{"compound": "tetragonal Cs2MgNbTe4", "space_group": "No. 121", "method": "DFT (r2SCAN)", "B0 [GPa]": 17}
{"compound": "B2 NiAl", "space_group": "Pm-3m", "method": "DFT (r2SCAN)", "B0 [GPa]": 178, "measured": "bulk modulus = 158 GPa"}